DFT results

SnZrHf2S8, sheet by PBEsol → calculated smallest direct gap 1.167 eV
Mn2CaSb2 (No. 164) by HSE06 → calculated smallest direct gap 1.934 eV, largest spin moment on one atom 4.353 μB [experiment: ordered moment = 3.46 μB (for Mn, neutron diffraction)]
bismuth iodide (No. 162) by PET-OMAD-S+D3(BJ) (machine-learned potential) → volume 37.8 Å³ per atom [experiment: BiI3 (R-3): volume = 42.23 Å³/atom (diffraction)]
GaScYN3 (No. 156) by PBEsol → mean electron effective mass 0.35 electron masses
ordered MgS0.8Se0.2 (No. 160) by PET-MAD-S 1.6 (machine-learned potential) → elastic constant C44 17.36 GPa, Poisson's ratio (Hill average) 0.337, longitudinal speed of sound in a polycrystal 5.944 km/s, transverse speed of sound in a polycrystal 2.944 km/s, elastic Debye temperature 344.0 K
karrooite (magnesium dititanate) (No. 63), +2% biaxial strain in the (100) plane by GFN1-xTB (tight binding) → hole mass (harmonic mean over directions) 0.753 m_e, energy relative to the unstrained cell 4.133 meV/atom, mean in-plane stress, positive in tension 3.241 GPa
SrNaP (No. 189) by PBE (remark: without LO-TO splitting) → highest zone-center phonon frequency 236 cm⁻¹
α-quartz germanium oxide (No. 154), -1.5% uniaxial strain along [1-100] by WC → volume 13.2 Å³ per atom [experiment: unstrained GeO2 (P3121): volume = 13.54 Å³/atom (298 K, diffraction)]